1. AlGaO3 (R3c), under biaxial strain of -2% in the (11-20) plane: DFT-PBEsol total (electronic + ionic) dielectric constant 12.0
2. ScGaAl2N4 (P-42m), at 10 GPa: DFT-PBEsol total (electronic + ionic) dielectric constant 9.9
3. TiSiC2 (P3m1): DFT-PBE (remark: doubtful) total (electronic + ionic) dielectric constant 22.2
4. CsCl-type caesium bromide: DFT-PBEsol total (electronic + ionic) dielectric constant 7.9; vs observed: static permittivity = 6.67
5. anatase titanium(IV) oxide (I4_1/amd): DFT-PBEsol total (electronic + ionic) dielectric constant 48.4; vs observed: static permittivity = 31 (anatase, average over directions)
6. rock salt sodium hydride: DFT-PBEsol total (electronic + ionic) dielectric constant 9.6
7. aluminium nitride (F-43m): DFT-r2SCAN total (electronic + ionic) dielectric constant 8.0; vs observed: AlN (F-43m): static permittivity = 8.07 (film, from the ellipsometric dielectric function)
8. Mg3NH3 (Pm-3m): DFT-PBEsol total (electronic + ionic) dielectric constant 12.2